{"formula": "cubic TaReCoGe", "sg": "F-43m", "case": "nonmagnetic calculation", "xc": "DFT (r2SCAN)", "calculated band gap E_g [eV]": 0.00}
{"formula": "tetragonal TeOF2", "sg": "P4_1", "xc": "r²SCAN+rVV10", "volume per atom [Å³/atom]": 14.7, "measured": "TeOF2 (P21): volume = 15.07 Å³/atom (diffraction)"}
{"formula": "LiBaYAs2", "sg": "I-4m2", "xc": "HSEsol", "E_form [eV atom⁻¹]": -1.25}
{"formula": "tetragonal V5Se4", "sg": "I4/m", "xc": "DFT (r2SCAN)", "calculated band gap E_g [eV]": 0.00}
{"formula": "triclinic FeO", "sg": "P-1", "xc": "r²SCAN+U", "remark": "the magnetic order is undecided", "net spin moment [μB per atom]": 0.12}
{"formula": "orthorhombic Ca3Ag2Si4", "sg": "Pbam", "xc": "DFT (r2SCAN)", "net spin moment [μB per atom]": 0.00}
{"formula": "norsethite BaMg(CO3)2", "sg": "R-3m", "xc": "DFT (PBE)", "net spin moment [μB per atom]": 0.00}
{"formula": "TlFeCl3", "sg": "Cmmm", "xc": "r²SCAN+U+rVV10", "calculated direct band gap [eV]": 2.84}
{"formula": "EuPO4", "sg": "I41/amd", "xc": "r²SCAN+rVV10", "theoretical density [g cm⁻³]": 5.46, "signed distance to the hull of all other phases (positive above) [meV per atom]": -122, "cohesive energy [eV atom⁻¹]": 5.92}
{"formula": "NbBe2", "sg": "Fd-3m", "xc": "DFT (r2SCAN)", "K_0 [GPa]": 159}
{"formula": "cubic Rb2LiGaF6", "sg": "Fm-3m", "xc": "DFT (PBE)", "net spin moment [μB per atom]": 0.00}
{"formula": "cubic Rb2AgIrCl6", "sg": "Fm-3m", "case": "gap: HSE06, wavelength: 589, thickness: 500", "xc": "PBE with spin-orbit coupling, by independent particles and with the shift to HSE06's gap, at long wavelengths", "zero-frequency IPA refractive index n(0) including spin–orbit interaction": 2.06, "independent-particle birefringence in the long-wavelength limit including SOC": 0.000}